Calculated properties

| formula | symmetry | system | method | remark | top optical phonon [cm-1] | experiment |
|---|---|---|---|---|---|---|
| hexagonal NiSb | - | - | AM05 | without LO-TO splitting | 288 | - |
| Ag3YC | Pm-3m, cubic | fixed ScAg3C cell | MACE-MPA-0 (machine-learned potential) | without LO-TO splitting | 375 | - |
| hcp Ag | - | - | PET-OMat-S (machine-learned potential) | without LO-TO splitting | 158 | - |
| AlNaSi | P4/nmm, tetragonal | biaxial ε∥ = +0.5%, (110) plane | PET-OMat-S (machine-learned potential) | without LO-TO splitting | 373 | - |
| CdHg2STe2 | Imm2, orthorhombic | - | PBEsol | without LO-TO splitting | 236 | - |
| WS2 | - | isolated sheet, +2% in-plane uniaxial strain perpendicular to the shortest lattice vector, other dimensions fixed | PBEsol | without LO-TO splitting | 433 | - |
| GaInN2 | P3m1, trigonal | [0001]–[1-100] shear strain: +2.4% | PET-OMat-S+D3(BJ) (machine-learned potential) | without LO-TO splitting | 641 | - |
| CdKSb | P4/nmm, tetragonal | biaxial ε∥ = -1%, (001) plane | LDA | without LO-TO splitting | 158 | - |
| MoTi | Pm-3m, cubic | - | PBEsol | without LO-TO splitting | 249 | - |
| NiCoPtSi6 | Imm2, orthorhombic | - | MACE-MPA-0 (machine-learned potential) | without LO-TO splitting | 362 | - |
| L10 NiPt | P4/mmm, tetragonal | pressure: 16 GPa | PBEsol | without LO-TO splitting | 295 | - |
| BAs | P63/mmc, hexagonal | biaxial ε∥ = -0.5%, (0001) plane | rev-vdW-DF2 | without LO-TO splitting | 828 | unstrained BAs (zinc blende, F-43m): highest zone-centre phonon 698 cm⁻¹ (single crystal, 294 K, Raman spectroscopy) |
| ZrSi3C4 | R3m | - | PET-OMAD-S+D3(BJ) (machine-learned potential) | without LO-TO splitting | 860 | - |
| γ-CuBr | - | +2% (111) biaxial strain, out-of-plane dimension fixed | PBE | without LO-TO splitting | 105 | unstrained CuBr (F-43m): highest zone-centre phonon 135 cm⁻¹ (77 K, inelastic neutron scattering) |
| GaInSeTe | R3m, rhombohedral | biaxial ε∥ = -2.4%, (0001) plane | PBE+D3(BJ) | without LO-TO splitting | 259 | - |
| Zn3S2Te | P3m1, trigonal | - | SevenNet-0 (machine-learned potential) | without LO-TO splitting | 282 | - |